{"compound": "Sc8Ge3SbTe4", "space_group": "R-3m", "method": "r2SCAN meta-GGA", "resistivity × MFP, worst axis [×10⁻¹⁶ Ω m²]": 43.2}
{"compound": "orthorhombic Mg6Pd", "space_group": "Cmcm", "method": "r2SCAN meta-GGA", "E_f [eV atom⁻¹]": -0.24, "expt.": "Mg6Pd (Mg6Pd intermetallic, F-43m): formation enthalpy = -189 kJ/mol, or -0.2798 eV/atom (solution calorimetry in liquid Sn)"}
{"compound": "orthorhombic Al2AuMg8", "space_group": "Immm", "method": "r2SCAN meta-GGA", "volume per atom [Å³/atom]": 20.5}
{"compound": "monoclinic GaS4SrY", "space_group": "P21/m", "method": "r2SCAN meta-GGA", "volume per atom [Å³/atom]": 23.7}
{"compound": "rhombohedral Cl8PbTl6", "space_group": "R-3", "method": "r²SCAN+rVV10", "average Bader charge of Tl [e]": 0.74, "average Bader charge of Pb [e]": 1.29, "average Bader charge of Cl [e]": -0.71}
{"compound": "NbRhPt4", "space_group": "C2/m", "method": "r2SCAN meta-GGA", "resistivity × MFP, worst axis [×10⁻¹⁶ Ω m²]": 11.5}
{"compound": "rhombohedral CdCeNP", "space_group": "R-3m", "method": "r2SCAN meta-GGA", "electron effective mass m* [mₑ]": 3.50}
{"compound": "hexagonal GaNbRu", "space_group": "P63/mmc", "method": "r2SCAN meta-GGA", "volume per atom [Å³/atom]": 15.1}
{"compound": "SrNpO3", "space_group": "Imma", "method": "r²SCAN shifted to the HSE06 gap", "n∞": 1.98, "high-frequency relative permittivity": 3.92, "589 nm refractive index": 2.02, "long-wavelength Δn": 0.037, "refractive-index anisotropy at 589 nm": 0.049, "constringence": 29}
{"compound": "RhPtIn2", "space_group": "P4/mmm", "method": "r2SCAN meta-GGA", "Fermi-level DOS including spin-orbit effects [per eV per atom]": 0.37}
{"compound": "orthorhombic Cl3InTl2", "space_group": "Cmcm", "method": "r²SCAN+rVV10", "calculated band gap Eg [eV]": 2.53}
{"compound": "rhombohedral CeK3S8Sm3", "space_group": "R-3m", "method": "r²SCAN+rVV10 shifted to the HSE06 gap", "remark": "4f levels left out", "calculated onset–gap separation (E_onset − E_gap) [eV]": 0.28, "photon energy at which the direct absorption coefficient reaches 10 μm⁻¹ [eV]": 3.16, "absorption coefficient at 589 nm from direct transitions [per μm]": 0.00, "ideal solar cell efficiency for a 0.5 μm thick absorber with direct absorption only [%]": 6.8}
{"compound": "BaPd2Sn5", "space_group": "Immm", "method": "r2SCAN meta-GGA", "number of 5p electrons per barium atom in filled states": 6.0, "Ba 5p-band center vs. EF (occupied states) [eV]": -14.37, "number of 4d electrons per palladium atom in filled states": 9.4, "Pd 4d-band center vs. EF (occupied states) [eV]": -3.60, "number of 5s electrons per tin atom in filled states": 1.6, "Sn 5s-band center vs. EF (occupied states) [eV]": -7.10}
{"compound": "monoclinic MnS4Sn", "space_group": "P2/m", "method": "r²SCAN+rVV10 shifted to the HSE06 gap", "n∞": 3.36, "high-frequency relative permittivity": 11.3, "589 nm refractive index": 4.05, "long-wavelength Δn": 0.492, "refractive-index anisotropy at 589 nm": 0.604, "photon energy at which the direct absorption coefficient reaches 1 μm⁻¹ [eV]": 1.20}
{"compound": "monoclinic AlSe3Y", "space_group": "Pm", "method": "r²SCAN+rVV10", "C11 [GPa]": 49.6, "C12 [GPa]": 12.6, "C13 [GPa]": 15.9, "C22 [GPa]": 108, "C23 [GPa]": 16.3, "C33 [GPa]": 61.1}
{"compound": "orthorhombic NiSn7Y3", "space_group": "Amm2", "method": "r2SCAN meta-GGA", "Y 4d partial density of states at the Fermi level per eV per Y atom": 0.46, "Ni 3d partial density of states at the Fermi level per eV per Ni atom": 0.39, "Sn 5s partial density of states at the Fermi level per eV per Sn atom": 0.062, "Sn 5p partial density of states at the Fermi level per eV per Sn atom": 0.26}